Simulation summary

According to r2SCAN+D3(BJ), a sheet of ordered InTe0.5Se0.5 (No. 164) (2 monolayers) has a mean distance to the closest neighbouring atom of 2.741 angstrom, an out-of-plane distance between the outermost atoms of 14.32 angstrom and an average layer spacing d_avg of 9.022 angstrom. At the vdW-DF3-opt1 level, the (001) facet of Sn3AsTe2 (No. 12) (d_slab = 6.6 Å) (remark: doubtful: it includes the strain energy of another functional's geometry) shows a surface energy per unit area of 0.43 J m-2. At the LDA level, the (110) facet of L21 VNi2Al (d_slab = 4.1 Å) shows a theoretical band gap E_g of 0.00 eV. Experiment gives bulk VNi2Al (Heusler, Fm-3m) a band gap of 0 eV (a metal, no gap). At the PBEsol level, the (110) facet of Ti5S4 (No. 87) (d_slab = 19.7 Å) shows an electronic density of states near the Fermi level (within about 0.2 eV) of 0.693 states/eV per atom. At the PBEsol level, the (110) facet of germanium ditelluride (No. 122) (d_slab = 10.3 Å) shows a CBM depth below vacuum of 4.73 eV. At the HSE06 level, the (100) facet of Zr2IrPtSi2 (No. 31) (d_slab = 5.8 Å) shows an electronic density of states near the Fermi level (within about 0.2 eV) of 0.566 states/eV per atom. At the SevenNet-0 (machine-learned potential) level, a sheet of PVS4 (No. 12) (1 monolayer) (remark: doubtful: it includes the strain energy of another functional's geometry) shows a ΔE_f of -0.49 eV atom⁻¹. At the PET-OMAD-S (machine-learned potential) level, Ti6AlPb (P-3m1) shows a volume per atom of 17.0 Å³/atom. According to r²SCAN, neutral v_Si in La2Co2Si (No. 166) (periodic cell with 35 atoms) has an average displacement of first-nearest-neighbor atoms away from the defect site of -0.162 angstrom and a maximum atomic displacement in the host lattice of 0.163 angstrom. According to r²SCAN, niobium(IV) oxide (No. 62) has an electronic density of states near the Fermi level (within about 0.4 eV) of 0.465 states/eV per atom. According to HSEsol+SOC, AgVF6 (No. 12) (remark: doubtful) has a m_e* of 3.65 m_0. According to LDA, the (001) surface of Sc4CSn2 (I4/mmm) (22.2 Å film) has a theoretical band gap E_g of 0.00 eV. According to PBEsol, Rh_Hf in baddeleyite-type hafnium(IV) oxide (1 in every 8 substituted) has a net μ_spin per cell of 1 μB and a largest atomic spin magnetic moment of 0.452 μB. According to HSE12s, Pt_Co (site 10 of 10) in Co5Cu2 (No. 156) (10% Pt-doped) has an electronic density of states near the Fermi level (within about 0.4 eV) of 0.246 states/eV per atom, a spin polarisation near the Fermi level of -14.02 %, a net μ_spin per cell of 18.83 μB and a largest atomic spin magnetic moment of 2.326 μB. According to LDA, Zn_Al (2-fold site) in BaNi2Al9 (No. 191) (1 in every 18 substituted) (remark: doubtful: it includes the strain energy of another functional's geometry) has a substitutional energy of 0.04 eV. According to r²SCAN, the (101) facet of MgNb2Ir3 (No. 123) (d_slab = 11.3 Å) has an electron work function of 4.12 eV. At the optB88-vdW level, a neutral Sn vacancy in Sr3Ru4Sn4 (I-42m) (33-atom cell, from the pure elements) (remark: doubtful: it includes the strain energy of another functional's geometry) shows a ΔE_f of 2.71 eV. According to PBEsol, Zr2Ag2InSn3 (Fmmm) has a longitudinal wave speed c_L in a polycrystal of 4.016 km/s, an isotropic aggregate V_S of 1.909 km/s and a Debye temperature Θ_D from the average sound velocity of 233.2 K. At the r²SCAN level, FePt2Zn (P4/mmm) shows a frequency of the lowest Γ-point optical mode (negative values denote imaginary frequencies) of 77.88 cm^-1. According to r²SCAN, Ta3Si5Ge (No. 5) has an isotropic aggregate V_S of 3.947 km/s and a Debye temperature Θ_D from the average sound velocity of 529.5 K. According to AM05, Ti6CuZn (No. 123) has an electronic density of states near the Fermi level (within about 0.4 eV) of 1.394 states/eV per atom. At the SevenNet-l3i5 (machine-learned potential) level, ordered Al0.5Ga0.5SbO4 (No. 3) shows a volume per atom of 10.7 Å³/atom. At the GW (G₀W₀@r2SCAN) level, the (010) surface of SiGe (Fmmm) (14.3 Å film, hydrogen-capped) shows a theoretical E_g^dir of 1.342 eV. According to r²SCAN, Pd substituting for Mg in chalcopyrite MgSiAs2 (I-42d) (1 in 16) has a theoretical largest gap near E_F of 0.694 eV and a theoretical gap between the highest occupied and lowest unoccupied levels of 0.582 eV. Experiment gives undoped MgSiAs2 (I-42d) a band gap of 1.83 eV. At the HSE06 level, In5AlAs4P2 (P1) shows a theoretical density of 5.037 g/cm3, a mean distance to the closest neighbouring atom of 2.513 angstrom, an a of 7.274 angstrom, a unit-cell parameter b of 7.285 angstrom, a length of lattice vector c of 8.084 angstrom and an avg. distance from As to its 4 NNs of 2.603 angstrom. At the HSE06 level, the (100) facet of Ba2MgF6 (No. 139) (d_slab = 6.0 Å) shows a surface energy per unit area of 0.54 J m-2. According to HSE06, the (110) surface of W2IrRh (P4/mmm) (3.9 Å film) has an electron work function of 4.56 eV. According to PBEsol, the (110) facet of Sr2AuSb (No. 225) (d_slab = 8.2 Å) has a surface energy per unit area of 0.58 J m-2. According to PBEsol, the (110) facet of Mg2Sc2Cu (No. 139) (d_slab = 4.6 Å) has an electron work function of 3.44 eV. At the PBEsol level, Sc substituting for Ta in TaW (P4/nmm) (1 in 16) shows a substitutional energy of 1.24 eV. At the r²SCAN level, the (10-10) facet of Ba2Cu6P3 (No. 189) (d_slab = 6.7 Å) shows an electron work function of 2.37 eV. According to r²SCAN, SnAg (No. 194) has a volume per atom of 23.1 Å³/atom.